Calculated properties

When TaZr2MoP4 (Pmm2) is calculated with PET-OMat-S (machine-learned potential), the lowest zone-centre optic mode frequency (negative when imaginary) is 70.70 cm⁻¹.

When SnSi6C (P3m1) is calculated with DFT-PBEsol, the formation enthalpy is 0.40 eV per atom.

When AgSn2 (R-3m) is calculated with DFT-PBEsol (remark: without LO-TO splitting), the highest phonon wavenumber at q = 0 (without LO–TO splitting) is 122 cm⁻¹.

When CaSb2S3O (Cm) is calculated with hybrid DFT (HSE06), the volume is 25.4 Å^3/atom.

When Nb2W3Al (R-3m) is calculated with AM05+SOC, the D(E) averaged from about 0.2 eV below to about 0.2 eV above EF is 0.541 states/eV per atom.

When Ti2NbSn (P4/mmm) is calculated with WC, the D(E) averaged from about 0.2 eV below to about 0.2 eV above EF is 0.737 states/eV per atom and the average vF is 3.534 10⁵ m/s.

We ran DFT-PBEsol on CsK3H3Br (Pmmm) (remark: doubtful: the cell and its end members may not have kept one structure) and found that its formation energy referenced to the Pmmm phases of Cs4H3Br and K4H3Br is 7.245 meV per atom.

When IrCuMg4 (P4/mmm) is calculated with OFR2, the D(E) averaged from about 0.2 eV below to about 0.2 eV above EF is 0.342 states/eV per atom.

When AgBi2AsS2 (I-4m2) (at 1 GPa) is calculated with r2SCAN+D4, the D(E) averaged from about 0.2 eV below to about 0.2 eV above EF is 0.243 states/eV per atom.

In the lab, HfCo2Sn (Fm-3m) shows a saturation moment per atom of 0.5025 μB (polycrystal, SQUID magnetometry). When Heusler HfCo2Sn is calculated with DFT-PBEsol, the net magnetic moment μ is 0.49 μ_B/atom.

When Bi6O8S (R-3) is calculated with DFT (r2SCAN), the bulk elastic modulus is 18 GPa.

When Hf3Te5Se (R3) is calculated with r2SCAN+rVV10, the computed band gap is 0.00 eV.

When β-Nb2C (P-31m) is calculated with AM05, the D(E) averaged from about 0.4 eV below to about 0.4 eV above EF is 0.498 states/eV per atom.

We ran DFT-PBEsol on Ba2TlSbO6 (I4/m) and found that its lowest zone-centre optic mode frequency (negative when imaginary) is 24.18 cm⁻¹.

We ran hybrid DFT (HSE06) on wolframite-type ScTaO4 (+0.75% biaxial strain in the (010) plane) (remark: without LO-TO splitting) and found that its highest phonon wavenumber at q = 0 (without LO–TO splitting) is 833 cm⁻¹.

We ran DFT-PBEsol on CuHfO3 (R3c) and found that its D(E) averaged from about 0.4 eV below to about 0.4 eV above EF is 0.468 states/eV per atom, its spin polarization ratio near the Fermi energy is -46.87 %, its maximum zone-centre phonon frequency ω_max of the modelled cell is 720.4 cm⁻¹ and its maximum atom-resolved spin moment is 0.599 Bohr magnetons.

As measured, MnZn (Pm-3m) has a = 3.07 Å (diffraction). We ran DFT (r2SCAN) on B2 MnZn (Pm-3m) and found that its ρ_calc is 6.938 g cm⁻³, its avg. NN distance rNN is 2.655 Å, its unit-cell parameter a is 3.065 Å and its mean distance d_avg of the 8 nearest atoms from the Zn site is 2.655 Å.

We ran DFT-PBEsol on TiMoRu3Co3 (P-4m2) (remark: without LO-TO splitting) and found that its highest phonon wavenumber at q = 0 (without LO–TO splitting) is 266 cm⁻¹.

We ran HISS on Mg2HfTiO6 (R3) and found that its bulk elastic modulus is 193 GPa.

When K2SrOsO6 (Fm-3m) is calculated with r2SCAN+D3(BJ) (remark: doubtful), the hole effective mass (harmonic mean over directions) is 2.766 m_e.

When CdIn2GeSb2As2 (Fmm2) is calculated with B1WC, the volume is 29.1 Å^3/atom.

When NiSe6Br2 (P-1) is calculated with DFT-PBEsol (remark: doubtful: it includes the strain energy of another functional's geometry), the formation enthalpy is -0.12 eV per atom.

When Rb2NaHgF6 (Fm-3m) is calculated with DFT-PBEsol, the computed band gap is 0.00 eV.

We ran PET-OMAD-S (machine-learned potential) on Au2CdSiSe4 (I-42m) (remark: without LO-TO splitting) and found that its highest phonon wavenumber at q = 0 (without LO–TO splitting) is 376 cm⁻¹.

We ran DD-r2SCANH on YSc2InN4 (P-42m) and found that its computed band gap is 3.19 eV.

We ran DFT (r2SCAN) on rock-salt CdS (+1% uniaxial strain along [111], other dimensions held) and found that its energy relative to the unstrained structure is 0.581 meV per atom and its σ (uniaxial, tension positive) is 1.304 GPa.

When SrCaMgAsBi (Cmc21) is calculated with vdW-DF3-opt2, the formation enthalpy is -0.98 eV per atom.

When W2CoIr3 (R-3m) is calculated with hybrid DFT (HSE06) (remark: not the ground state), the computed band gap is 0.00 eV.

We ran DFT (r2SCAN) on Au3VTe4 (P-43m) (remark: without LO-TO splitting) and found that its highest phonon wavenumber at q = 0 (without LO–TO splitting) is 245 cm⁻¹.

We ran SCAN on CuO (P42/mmc) (+2.4% uniaxial strain along [001], other dimensions held) and found that its computed band gap is 0.00 eV.

When PdTa2S4Se2 (C2/m) is calculated with rev-vdW-DF2, the computed band gap is 0.00 eV.

When rutile SnO2 (P42/mnm) (+1.6% uniaxial strain along [110]) is calculated with DFT (r2SCAN), the lowest zone-centre optic mode frequency (negative when imaginary) is 126.6 cm⁻¹.